orthorhombic Tl₂P₂S₆ [#71] / phonons at Γ and the response to a field (r2SCAN+rVV10) / AMSET input static dielectric constant ε_0 16.8 / effective energy of the polar optical phonons 12 meV
monoclinic FeO [#15] / Boltzmann equation in r2SCAN+U (remark: without scattering by spins) / r2SCAN+U Boltzmann-transport phonon thermal conductivity anisotropy factor (highest/lowest direction) at room temperature 1.36 / lowest directional κ_L at room temperature (r2SCAN+U, phonon BTE) 8.07 W/mK / average lattice thermal conductivity at room temperature (r2SCAN+U) 9.84 W/mK [experiment: FeO (Fm-3m): thermal conductivity = 2.3 W/(m K) (polycrystal, 298 K, laser flash)]
monoclinic Na₂ZnSiO₄ [#7] / r2SCAN's bands fitted to HSE06's (with spin-orbit coupling) / energy gap E_g of the band structure used, at the HSE06+SOC level 5.11 eV
CdIn4P4S [R3m], temperature: 300, grain: 20, mass of: Cd, mass: 24.0 / Boltzmann equation in r2SCAN+rVV10, with Cd's mass set to 24 / κ_l,avg (T = 300 K, grain size 20 nm, BTE/r2SCAN, mass of one species altered) 3.56 W/mK
orthorhombic Ca₂HfO₄ [#55] / DFT-HSE06 / theoretical direct band gap 5.47 eV / theoretical E_g^SOC 5.46 eV
rhombohedral Ba₂BiIrO₆ [#148] / DFT-r2SCAN / shear elastic modulus 42 GPa / modulus of elasticity in tension 115 GPa
hexagonal PrPtSn [#189] / DFT-r2SCAN (remark: 4f levels left out) / theoretical VBM–CBM gap 0.00 eV
Cd3SeS2 [Imm2], temperature: 300, grain: 20, mass of: Cd, mass: 200.6 / Boltzmann equation in the hybrid HSE06, with Cd's mass set to 200.6 / average lattice thermal conductivity at room temperature for a grain size of 20 nm (BTE, HSE06, atomic mass of one element changed) 1.75 W/mK
tetragonal Fe₅Ir₄ [#139] / Meep, on r2SCAN / contrast of the reticle's dense line/space pattern 93.5 % / two-pitch best-focus delta of the mask 11.6 nm
hexagonal Tm₆CoBi₂ [#189] / DFT-r2SCAN / volume 26.4 Å³/atom
Pt7Sn [Fm-3m] / DFT-r2SCAN / incompressibility 244 GPa
CuMg2V2O8 [P21/c] / HSE06, on the structure from r2SCAN, of the electrons alone, at long wavelengths / Δn 0.100 / n 1.966